At the hybrid DFT (HSE06) level, Zr2NiP in Amm2, No. 38 shows a formation energy of -1.09 eV/atom.
At the DFT-PBEsol level, TaNiP in P-6m2 shows a formation energy of -0.79 eV/atom.
At the optB88-vdW level, ZrCuAg2 in I-4m2 (remark: doubtful: it includes the strain energy of another functional's geometry) shows a formation energy of -0.03 eV/atom.
At the hybrid DFT (HSE06) level, RbVTe3 in C2221, No. 20 shows a formation energy of -0.60 eV/atom.
At the DFT (r2SCAN) level, CuAlSTe in I212121, No. 24 shows a formation energy of -0.64 eV/atom.
At the DFT-PBEsol level, Fr4Au4Se3S in Imm2 shows a formation energy of -0.68 eV/atom.
According to WC, Ta2Ti2CN in P3m1, No. 156 has a formation energy of -0.96 eV/atom.
At the BLYP level, YInGaAlSb4 in Pm, No. 6 (remark: doubtful: it includes the strain energy of another functional's geometry) shows a formation energy of -0.34 eV/atom.
According to optB88-vdW, Li2Tl2SSe3 in C2, No. 5 has a formation energy of -0.67 eV/atom.
According to MS0, Sr2LuAsO6 in C2/m, No. 12 has a formation energy of -2.80 eV/atom.
At the DFT (r2SCAN) level, AgZn2Al in I-4m2 shows a formation energy of 0.04 eV/atom.
At the hybrid DFT (HSE06) level, Hf6SeS5 in P-62m, No. 189 shows a formation energy of -1.46 eV/atom.
At the TPSS level, Al5PBi2Sb2 in Imm2, No. 44 (remark: doubtful: it includes the strain energy of another functional's geometry) shows a formation energy of -0.06 eV/atom.
At the AM05 level, FePt in P4/nmm (remark: doubtful: it includes the strain energy of another functional's geometry) shows a formation energy of -0.11 eV/atom. Experimentally, FePt (P4/mmm) has a formation enthalpy of -45.9 kJ/mol (give or take 0.02).
At the DFT (LDA) level, Bi4Se3STe2 in Pm, No. 6 (remark: doubtful: it includes the strain energy of another functional's geometry) shows a formation energy of -0.28 eV/atom.
According to DFT (r2SCAN), Sc4Zr2Bi2ON in I4/mmm, No. 139 has a formation energy of -1.18 eV/atom.